Simulation summary

PBE+U gives LiNiRhO4 (space group Imma) an atomic volume of 11 Å3/atom.
DFT-PBE gives CoNiSi2 (space group Pmc21) (at 6 GPa) a length of lattice vector a of 3.068 Å, a lattice parameter b of 5.785 Å, a unit cell dimension c of 5.221 Å, a density of 6.229 g/cc, a mean nearest-neighbor separation of 2.260 Å and a minimum distance from Ni to its nearest neighbors of 2.283 Å.
DFT-PBEsol predicts that WHfSi (space group F-43m, No. 216) has a density of 11.32 g/cc, a mean nearest-neighbor separation of 2.649 Å, a length of lattice vector a of 6.118 Å and a mean W-site bond distance (CN = 8) of 2.649 Å.
PET-MAD-S 1.6 (machine-learned potential) gives Al2SbP (space group P-4m2) an atomic volume of 25 Å3/atom.
EAM (force field) gives Fe2PtNi9 (space group P4/mmm) a bulk modulus B of 176 GPa.
SevenNet-0 (machine-learned potential) gives V<sub>7</sub>Ta<sub>3</sub>Ge<sub>6</sub> (space group P-62m, No. 189) ((10-10) in-plane biaxial strain of +4.5%, no out-of-plane cell relaxation) an elastic strain energy of 58.32 meV per atom and a half-trace of the in-plane stress tensor (compression negative) of 12.24 GPa.
Experiment gives Si3N4 (P31c) a = 7.748, c = 5.617 Å (α, polycrystal, X-ray diffraction) and a density of 3.18 g/cm³ (α hexagonal, theoretical density). DFT-PBE gives alpha-trisilicon tetranitride a length of lattice vector a of 7.811 Å, a unit cell dimension c of 5.661 Å, a density of 3.115 g/cc, a mean nearest-neighbor separation of 1.739 Å, a minimum distance from N to its nearest neighbors of 1.733 Å and a longest N–neighbour distance in the first coordination sphere of 1.761 Å.
DFT-PBEsol predicts that ZrPb<sub>2</sub>GeO<sub>6</sub> (space group Amm2, No. 38) (biaxially strained by -3.6% in the (100) plane) has an elastic strain energy of 16.70 meV per atom and a half-trace of the in-plane stress tensor (compression negative) of -5.619 GPa.
As measured, Co2Sc3Ge3 (Cmcm) has a = 4.078, b = 9.93, c = 13.243 Å (diffraction, on the paper's own axes). DFT-r2SCAN predicts that Co<sub>2</sub>Sc<sub>3</sub>Ge<sub>3</sub> (space group Cmcm, No. 63) (biaxially strained by +2% in the (001) plane) has a length of lattice vector a of 4.090 Å, a lattice parameter b of 10.05 Å, a unit cell dimension c of 13.02 Å, a density of 5.843 g/cc, a mean nearest-neighbor separation of 2.523 Å and a minimum distance from Ge to its nearest neighbors of 2.328 Å.
DFT-PBEsol predicts that ordered SrZr<sub>0.25</sub>Ti<sub>0.75</sub>O<sub>3</sub> (space group Pmmm, No. 47) (biaxially strained by -0.5% in the (010) plane) has a conduction-band effective mass of 0.60 m₀.
TPSS predicts that Mg (space group C2/m) (remark: doubtful: it includes the strain energy of another functional's geometry) has a total energy with respect to the P63/mmc structure of -7.36 meV per atom.
SCAN gives TaAs (tantalum monoarsenide) (space group P6<sub>3</sub>mc, No. 186) (remark: doubtful: it includes the strain energy of another functional's geometry) a formation energy of 0.2 eV per atom.
DFT-r2SCAN gives HfBaGe<sub>2</sub>Cl (space group Cc, No. 9) (+1.2% uniaxial deformation along [100]) a DOS within ~0.2 eV of E<sub>F</sub> of 0.331 states/eV per atom, an elastic strain energy of 0.529 meV per atom and a uniaxial tensile stress (negative in compression) of 0.670 GPa.
LAK gives GeGa2Te4 (space group I-4m2) a DOS within ~0.2 eV of E<sub>F</sub> of 0.484 states/eV per atom.
PET-MAD-S 1.6 (machine-learned potential) gives SnSi<sub>3</sub>CGe<sub>3</sub> (space group Cm, No. 8) (biaxially strained by +1.5% in the (001) plane) an elastic strain energy of 4.517 meV per atom and a half-trace of the in-plane stress tensor (compression negative) of 2.437 GPa.
SevenNet-l3i5 (machine-learned potential) predicts that CuLiI<sub>2</sub> (space group P4/mmm, No. 123) has a lowest optical phonon frequency at Γ (imaginary shown as negative) of -49.07 cm-1.
PET-OMat-S (machine-learned potential) gives PbBi<sub>2</sub>Y (space group P4/mmm, No. 123) a shear modulus (VRH average) of 13.03 GPa, a modulus of elasticity (Hill average) of 35.82 GPa, an elastic stiffness constant C<sub>11</sub> of 63.09 GPa, an elastic stiffness constant C<sub>12</sub> of 33.24 GPa, an elastic stiffness constant C<sub>13</sub> of 43.31 GPa and an elastic stiffness constant C<sub>33</sub> of 66.37 GPa.
DFT-r2SCAN gives AgSb2Au (space group Cmmm) a DOS within ~0.2 eV of E<sub>F</sub> of 0.366 states/eV per atom and a Fermi velocity averaged over the Fermi surface of 12.96 10⁵ m/s.
DFT-PBE gives a sheet of InGaS2 (on the lattice of InGaSe2) (remark: doubtful) an EA of 5.1 eV.
DFT-PBEsol gives FeCu<sub>2</sub>SiTe<sub>4</sub> (space group Fmm2, No. 42) (biaxially strained by +0.8% in the (001) plane) a net magnetic moment μ of 0.0 Bohr magnetons per atom.
PBE0@PBE gives Sn<sub>3</sub>S<sub>5</sub>Se (space group P3m1, No. 156) a computed E<sub>gap</sub> of 2.2 eV.
DFT-r2SCAN gives Ru2FeV (space group Fm-3m) a formation energy of -0.2 eV per atom.
DFT-PBE gives ordered AlTa<sub>0.5</sub>Nb<sub>0.5</sub>O<sub>4</sub> (space group Cm, No. 8) (biaxially strained by +1.2% in the (001) plane) a conduction-band effective mass of 1.50 m₀.
DFT-PBEsol gives ordered NiIn<sub>0.5</sub>Al<sub>1.5</sub> (space group Fmm2, No. 42) an atomic volume of 15 Å3/atom.